Simulation summary

CoPt₄Fe₃ (I4/mmm, no. 139)
functional: PBEsol+SOC
remark: not the ground state; doubtful
calculated band gap: 0.00 eV

Ti3Co2NiSi3 (P3m1)
functional: r²SCAN
mass density: 5.215 g/cc
nearest-neighbor distance averaged over all atoms: 2.359 Å
cell parameter a: 3.832 Å
lattice constant c: 10.13 Å
mean radius of the first coordination shell around the titanium site: 2.619 Å

PbSiGe₂ (Pmm2, no. 25), on the lattice of SnSiGe2
functional: LDA
density of states N(E) averaged over approximately EF ± 0.2 eV: 0.097 states/eV per atom

C₄H₈N₂O₂Se (P1̄, no. 2), +1% biaxial strain in the (010) plane
functional: HSE06+D3
calculated lowest direct bandgap: 3.496 eV
hole conductivity effective mass (directional harmonic mean): 4.298 m_0
average in-plane stress (tensile positive): 0.243 GPa

orthorhombic copper germanide, +2% biaxial strain in the (001) plane, other dimensions held
functional: GGA-PBEsol
density of states N(E) averaged over approximately EF ± 0.2 eV: 0.275 states/eV per atom
elastic strain energy: 8.559 meV per atom
average in-plane stress (tensile positive): 5.755 GPa

IrCo₂NiGa₄ (R3̄m, no. 166)
functional: r²SCAN
elastic stiffness constant C13: 117.0 GPa
elastic stiffness constant C33: 322.8 GPa
elastic stiffness constant C44: 68.54 GPa
maximum local spin moment: 1.099 μB
Poisson's ratio (Hill): 0.314
polycrystalline longitudinal elastic wave velocity vl: 5.155 km s⁻¹

Ta₃Ir₂ (P4/mmm, no. 123)
functional: BLYP
E_form: -0.46 eV per atom

lead dioxide (PbO₂) (Pnma, no. 62), +3% uniaxial strain along [010]
functional: r²SCAN
d_max from Pb to its first coordination shell: 2.358 Å
strain averaged over the two transverse directions: -1.001 %

LuScCu2O2Se2 (P4mm), -1.5% uniaxial strain along [110]
functional: r²SCAN
cell parameter a: 3.730 Å
lattice constant c: 8.772 Å
mass density: 7.306 g/cc
nearest-neighbor distance averaged over all atoms: 2.309 Å
shortest bond length from O to its first coordination sphere: 2.100 Å
d_max from O to its first coordination shell: 2.193 Å

GeSi₅ (R32, no. 155)
functional: PET-OMat-S (machine-learned potential)
E_form: 0.02 eV per atom

silicon pyrophosphate (SiP₂O₇) (P6₃/m, no. 176), -1% biaxial strain in the (0001) plane
functional: GGA-PBEsol
low-frequency dielectric constant: 6.0

HfCoGe (Pnma, no. 62), +0.5% uniaxial strain along [010]
functional: BEEF-vdW
density of states N(E) averaged over approximately EF ± 0.4 eV: 0.738 states/eV per atom
elastic strain energy: 0.207 meV per atom
applied uniaxial stress (σ > 0 for tension): 0.801 GPa

FrLiHgS₂ (I4̄m2, no. 119)
functional: GGA-PBEsol
bulk elastic modulus: 29 GPa

NaNCO (Pm, no. 6)
functional: rev-vdW-DF2
E_form: -0.26 eV per atom

Pt₅CuP (P4/mmm, no. 123), +1.5% biaxial strain in the (001) plane
functional: r²SCAN
cell parameter a: 3.930 Å
lattice constant c: 6.823 Å
mass density: 16.86 g/cc
nearest-neighbor distance averaged over all atoms: 2.534 Å
shortest bond length from Cu to its first coordination sphere: 2.779 Å
d_max from Cu to its first coordination shell: 2.784 Å

In₃B₂As₅ (Imm2, no. 44)
functional: PET-OMAD-S (machine-learned potential)
Voigt–Reuss–Hill shear modulus: 38.56 GPa
Young's modulus E in the Hill approximation: 98.54 GPa
Poisson's ratio (Hill): 0.278
theoretical Vickers hardness (Hv, empirical model): 5.822 GPa
polycrystalline longitudinal elastic wave velocity vl: 4.671 km s⁻¹
polycrystalline transverse sound velocity: 2.591 km s⁻¹

D019 Mn₃Ge, +1.5% uniaxial strain along [0001], other dimensions held
functional: MS-PBEl
density of states N(E) averaged over approximately EF ± 0.2 eV: 0.709 states/eV per atom
spin polarization P close to the Fermi level: -17.67 %
maximum local spin moment: 3.334 μB
lab value: unstrained Mn3Ge (hexagonal, breathing kagome, P63/mmc): ordered moment 2.2 μB (for Mn, 10 K, polarized neutron diffraction)

C₁₇H₁₅NO₄ (P1, no. 1), at 1.5 GPa
functional: DD-RSH-CAM
calculated band gap: 4.90 eV

monoclinic silver carbonate, +2% uniaxial strain along [001]
functional: DD-r²SCANH
calculated lowest direct bandgap: 3.692 eV

CrNbO₃ (R3̄, no. 148)
functional: RPA@r²SCAN
remark: doubtful: it includes the strain energy of another functional's geometry
E_form: -2.25 eV per atom

wurtzstannite copper cadmium germanium sulfide
functional: LDA
volume per atom: 19.1 Å³/atom
lab value: volume 19.85 Å³/atom (diffraction)

TiVGe4 (F222), +0.8% biaxial strain in the (001) plane
functional: r²SCAN
density of states N(E) averaged over approximately EF ± 0.2 eV: 0.436 states/eV per atom
elastic strain energy: 1.314 meV per atom
average in-plane stress (tensile positive): 1.825 GPa

C6H14N2Te10 (P-1)
functional: LDA
calculated band gap: 0.67 eV

IrGeTe₄ (P2/m, no. 10)
functional: r²SCAN
density of states N(E) averaged over approximately EF ± 0.2 eV: 0.356 states/eV per atom